Simulation summary

Compound, Space group, System, Method, Remark, Result, experiment
HgBiSb, #156, -, r2SCAN+rVV10, -, shear modulus 14 GPa; E 37 GPa, -
Fe2Co3, I4/mmm, -, r2SCAN, -, maximum on-site magnetic moment 3.04 Bohr magnetons; μ_0M_s 2.34 T; magnitude of the spin polarisation of the Fermi-level density of states 38 %; magnetic energy difference ΔE = E_other − EFM (lowest-energy other order) 136 meV per magnetic atom, -
(0001)-oriented PbHgO2 surface, #166, against: Si, "HSE06, as a correction to r2SCAN+rVV10", a learned potential puts a cut that couldn't be used 0.32 J/m² lower; the crystal distorts in a learned potential, IP_HSE06 4.56 eV; electron affinity χ calculated with HSE06 2.54 eV, -
(0001)-oriented Li3LaP2 surface, #164, -, r2SCAN, -, IP 3.34 eV, -
Rb2MgI4, #139, -, HSE06, -, calculated min. direct gap 3.87 eV, -
Ba2PtO3, #44, -, r2SCAN, -, volume per atom 17.7 Å³ per atom, -
Na4Ni5O10, P-1, -, r2SCAN+U+rVV10, -, volume per atom 10.0 Å³ per atom, -
ScHfAlSi2, Imm2, -, r2SCAN, -, formation energy -0.73 eV atom⁻¹, -
(0001)-oriented Ti5Al2C3 MAX phase surface, -, -, r2SCAN, "on the Al side of (0001), with the saddle 0.10 eV below the gas", kinetic barrier to dissociative adsorption of H2O gas with the r2SCAN meta-GGA 0.00 eV, -
Cu4TiS4, #121, -, HSE06, -, calculated min. direct gap 2.77 eV, -
AgZn2AlTe4, #121, -, r2SCAN+rVV10, -, bulk modulus B 51 GPa, -
Co8Pt, #63, -, r2SCAN+rVV10, -, D_calc 11.04 g/cm^3; formation energy with respect to competing phases 34 meV atom⁻¹; cohesive energy 5.13 eV atom⁻¹; N(EF) 0.74 per eV per atom, -
Ruddlesden-Popper Sr3Mo2O7, I4/mmm, "bands: r2scan, kelvin: 600", "r2SCAN+DMFT on the frontier bands at 600 K, paramagnetic", -, calculated electronic gap of the paramagnetic phase from dynamical mean-field theory applied to the frontier bands 0.0 eV, -
(111)-oriented TiRe surface, #221, -, r2SCAN, -, work function 4.11 eV, -
α-sodium hydroxide, -, -, "the RPA on parting layers (on PBEsol's orbitals, with r2SCAN+rVV10's spacing and relaxation)", -, exfoliation energy in the random phase approximation 6.5 meV/Å^2, -
CsCeS2, #166, -, r2SCAN, the magnetic order is undecided, net magnetization 0.25 μB/atom, -
(21-30)-oriented Zr9Mo4B surface, #194, -, r2SCAN, -, surface energy per unit area 2.12 J/m^2, -
Mn5Si3, P63/mcm, -, PBEsol, the magnetic order is undecided, net magnetization 0.00 μB/atom, -
Mg2Ag5Zn5, #12, -, r2SCAN+rVV10, -, D_calc 8.01 g/cm^3; formation energy with respect to competing phases 30 meV atom⁻¹; cohesive energy 2.40 eV atom⁻¹; N(EF) 0.23 per eV per atom, -
BaZnGeSe4, #40, -, r2SCAN+rVV10, -, D_calc 4.92 g/cm^3; formation energy with respect to competing phases -3 meV atom⁻¹; cohesive energy 3.80 eV atom⁻¹, "density 4.897 g/cm³ (orthorhombic, from X-ray cell)"
KBaGdMo3O12, C2, (010) surface, r2SCAN, -, surface energy per unit area 0.47 J/m^2, -
(0001)-oriented Li6Cu7 surface, #166, -, r2SCAN, "on (0001), O next to Li, H to Cu", "energy of dissociatively adsorbed H2O with adjacent fragments, using the r²SCAN functional -2.71 eV", -
Cr3MnGa2, #99, -, r2SCAN, -, net magnetization 0.09 μB/atom, -
Mg2HgS3, #36, -, r2SCAN, -, volume per atom 23.7 Å³ per atom, -
La3TlO, Pm-3m, -, r2SCAN+rVV10, -, formation energy -1.58 eV atom⁻¹, -
HfZrO4, P-1, element: O, "r2SCAN, initial state alone", -, average oxygen 1s XPS binding energy (initial-state estimate) 526.42 eV; initial-state ΔEB of O 1s (max − min over sites) 0.52 eV, -
Ca2Cu6P5, #139, -, r2SCAN+rVV10, -, volume per atom 14.8 Å³ per atom, -
zeta-Cu10Sn3, #176, -, r2SCAN, -, volume per atom 13.9 Å³ per atom, volume 14.02 Å³/atom (diffraction)
Sr2OCl2, #72, -, evGW0 from r2SCAN, -, minimum direct band gap (evGW0) 6.11 eV, -
K2BaMnV2O8, P-3m1, -, r2SCAN+U, the magnetic order is undecided, net magnetization 0.36 μB/atom, -
(0001)-oriented SrHf2N3 surface, #164, a different cut, r2SCAN, -, surface energy per unit area 1.86 J/m^2, -
NdIr2Zn9, I41/amd, -, r2SCAN, 4f levels left out, calculated band gap 0.00 eV, -